Simulation summary

LuMo5 (space group P4/mmm), +0.5% uniaxial strain along [100] by PBEsol (remark: without LO-TO splitting) → highest-frequency Γ mode without LO–TO splitting 262 cm-1
BaMgOPo (space group P63mc), +3% biaxial strain in the (0001) plane by r2SCAN → E_strain 13.14 meV per atom, mean in-plane stress (negative in compression) 2.368 GPa
CsI6In2La (space group R3), +1.6% biaxial strain in the (0001) plane by LDA → mean atomic volume 45.7 Å^3/atom
K3P (space group P6/mmm) by LDA → electronic density of states near the Fermi level (within about 0.2 eV) 0.556 states/eV per atom, ⟨vF⟩ 1.400 10⁵ m/s
YCoF6 (space group R-3), on the lattice of InCoF6 by r2SCAN → mean nearest-neighbor separation 1.934 Å, mean distance between the yttrium site and the 6 closest atoms 2.172 Å
Ag2PtZn (space group P4mm) by r2SCAN → formation energy from the elements -0.21 eV/atom
RhIr2Al3 (space group P4/mmm) by vdW-DF-C09 → electronic density of states near the Fermi level (within about 0.2 eV) 0.242 states/eV per atom
Au2Si5Sr2Zn (space group Amm2) by HSE12+SOC → calculated energy gap 0.00 eV
zinc-blende CdSe (space group F-43m), +2% uniaxial strain along [110] by r2SCAN → mean atomic volume 29.1 Å^3/atom [experimental value: unstrained CdSe (P63mc): volume 28.05 Å³/atom (diffraction)]
InZn (space group Pmmn) by HSE06 → electronic density of states near the Fermi level (within about 0.2 eV) 0.297 states/eV per atom, ⟨vF⟩ 13.42 10⁵ m/s
O4ScV (space group P2/c) by LDA → CBM effective mass 3.20 m_0
Fe5Ni (space group P4/mmm), +1.5% uniaxial strain along [001] by HSE06 (remark: not the ground state) → calculated energy gap 0.00 eV
N4Ti3 (space group C2/m) by LDA → bulk modulus B 240 GPa [experimental value: N4Ti3 (I-43d): bulk modulus 290 GPa (X-ray P-V equation of state in a diamond anvil cell)]
AsBr4Sb3Te4 (space group Cm), on the lattice of Te4Sb3AsI4 by LDA → calculated energy gap 0.60 eV
Ba2CaCuSr (space group P4/mmm), on the lattice of Ba2SrCaAg by vdW-DF-cx → electronic density of states near the Fermi level (within about 0.2 eV) 0.737 states/eV per atom
Au2CuSn (space group R3m), -1% biaxial strain in the (10-10) plane by PBEsol (remark: without LO-TO splitting) → highest-frequency Γ mode without LO–TO splitting 192 cm-1
C2CsCu (space group P42/mmc), +0.75% uniaxial strain along [110] by r2SCAN → E_strain 0.024 meV per atom, uniaxial stress (tension positive) 0.038 GPa
Al3As2P (space group I-4m2), -2% biaxial strain in the (001) plane by GFN1-xTB (tight binding) → E_strain 5.031 meV per atom, mean in-plane stress (negative in compression) -1.932 GPa
Al3GaO8Ti (space group Cm) by r2SCAN → mean atomic volume 10.5 Å^3/atom
AlBN2 (space group R3m), +0.75% uniaxial strain along [0001] by PET-OMat-S (machine-learned potential) → lattice thermal conductivity at room temperature, averaged over x, y and z 32.75 W/(m·K), κ_lat ⊥ c at room temperature 35.17 W/(m·K), directionally averaged lattice thermal conductivity at room temperature without isotope scattering 33.23 W/(m·K)
YGa3N4 (space group Pmm2) by TPSSh → calculated energy gap 2.08 eV
Sc2TiZnC (space group P4/mmm) by r2SCAN → lowest ω_opt(Γ) (< 0 if imaginary) 116.5 cm-1
CaGe2IrRu (space group I-4m2), on the lattice of CaCoRuGe2 by PET-OMat-S (machine-learned potential) (remark: without LO-TO splitting) → highest-frequency Γ mode without LO–TO splitting 284 cm-1
HfN3TiZr (space group P-3m1) by PBEsol → formation energy from the elements -1.88 eV/atom
AlPd2Pt2 (space group C2/m) by PBEsol (remark: without LO-TO splitting) → highest-frequency Γ mode without LO–TO splitting 238 cm-1
ordered InP0.25Sb0.75 (space group R3m), -3% biaxial strain in the (0001) plane by r²SCAN+SOC → E_strain 19.06 meV per atom, mean in-plane stress (negative in compression) -3.239 GPa
chalcopyrite ZnGeSb2 (space group I-42d), -1.5% biaxial strain in the (001) plane by HSE06 → mean atomic volume 28.2 Å^3/atom
HfMoSe2Te2 (space group P-6m2) by LDA → lowest ω_opt(Γ) (< 0 if imaginary) 25.31 cm-1
CsCuSe (space group Cmcm) by PBEsol → εs 7.9
GaNiPtSc (space group P-6m2) by HSE06 → mean atomic volume 15.8 Å^3/atom
Ir2InGe (space group P4/mmm) by MS2 (remark: doubtful: it includes the strain energy of another functional's geometry) → formation energy from the elements -0.15 eV/atom
CoMgZr (space group Cmcm), at 3 GPa by LDA (VWN) → electronic density of states near the Fermi level (within about 0.2 eV) 0.684 states/eV per atom